First-principles data

crystal  space group  system  method  V/N [A^3/atom]  observed
rutile magnesium fluoride  P4<sub>2</sub>/mnm  at 2 GPa  PET-OMat-S (machine-learned potential)  11.1  MgF2 (P42/mnm) at ambient pressure: volume 10.88 Å³/atom (diffraction)